monoclinic ordered Ge₀.₅Si₂.₅N₄ [Pm, #6], +1.5% biaxial strain parallel to (001), zero out-of-plane strain by GGA-PBE => theoretical smallest direct gap 3.819 eV
orthorhombic ordered In₀.₇₅Al₀.₁₂₅Ga₀.₁₂₅S [Amm2, #38], -1.2% biaxial strain parallel to (010) by r²SCAN => theoretical smallest direct gap 1.125 eV
tetragonal sodium bismuth disulfide [I4₁/amd, #141] by vdW-DF-cx => theoretical smallest direct gap 0.916 eV [experiment: NaBiS2 (alloy, Fm-3m): band gap = 1.4 eV (nanostructure, optical absorption)]
trigonal CeCuSnH [P3̄m1, #164] by r²SCANh => theoretical smallest direct gap 0.612 eV
orthorhombic ordered K₀.₅Rb₀.₅AuO₂ [Amm2, #38], -3% biaxial strain parallel to (001), zero out-of-plane strain by PBE+D3 (remark: doubtful: it relaxed to a cell whose proportions differ from the given one's by over 8%) => theoretical smallest direct gap 1.772 eV
arsenious sulfide, 2D slab, uniaxial ΔL/L0 = +1% along the in-plane direction orthogonal to a shortest lattice vector by HSE06@PBE => theoretical smallest direct gap 3.231 eV
trigonal Mg₂ZnO₃ [P3̄m1, #164], +1.2% biaxial strain parallel to (0001) by PBE0@PBE => theoretical smallest direct gap 5.500 eV
cubic perovskite potassium metaniobate, +2% biaxial strain parallel to (001) by HSE06 => theoretical smallest direct gap 3.327 eV
InSbSe3, sheet by GGA-PBEsol => theoretical smallest direct gap 1.220 eV
KAlO2 [Fd-3m] by r²SCAN => theoretical smallest direct gap 3.728 eV
rhombohedral K₂CaC₂O₆ [R3̄m, #166], under uniaxial strain of +3% in the [11̄00] direction by HSE06@PBE => theoretical smallest direct gap 6.434 eV
TaO2F [P42/mmc] by WC => theoretical smallest direct gap 2.451 eV [experiment: TaO2F (Pm-3m): optical gap = 4.1 eV (powder, diffuse reflectance)]